crystal	symmetry	system	theory	calculated bandgap [eV]	experiment
Ba39O40Ru	P4/m, No. 83	-	HSE	1.7	-
BiO64Zr31	Cm, No. 8	-	HSE	2.4	-
Ag16Hg7AlRuSi7O32	Cmm2	-	HSE	1.1	-
Ag4CaO12W3	P2/c, No. 13	-	r²SCAN	2.0	-
Mg2SSe	R-3m, No. 166	start: r²SCAN	GW (G₀W₀@r²SCAN)	3.9	-
HfRb2Te3	C2/c, No. 15	-	HSE	1.8	-
spinel cadmium indium selenide	-	-	DD-RSH-CAM with spin-orbit coupling	1.4	CdIn2Se4 (P-42m): band gap 1.55 eV (photocurrent spectral response in a photoelectrochemical cell)
Ir3ScSnTe2Zr2	Cm, No. 8	-	r²SCAN+rVV10	0.9	-
AgH2O4V	C2/c, No. 15	-	r²SCAN+rVV10	2.0	-
Zn4InAlAs2Se4	C2	-	G0W0 with spin-orbit coupling	2.1	-
S35TcW18	P3m1, No. 156	-	r²SCAN+rVV10	1.1	-
CsSi (cesium monosilicide)	I-42m, No. 121	-	HSE	1.8	-